DFT results

As measured, YbCl2 (Pbca) has a volume of 25.61 Å³/atom (diffraction).
Q: What does BLYP give for orthorhombic YbCl₂ (ytterbium(II) chloride) in No. 61?
A: The atomic volume is 27.4 Å³ per atom.

When CeSi (Pnma) is measured, the saturation moment per atom is 0.875 μB (orthorhombic FeB-type, single crystal).
Q: What does r2SCAN give for orthorhombic CeSi (cerium monosilicide) in No. 62?
A: The net spin moment is 0.73 μ_B/atom.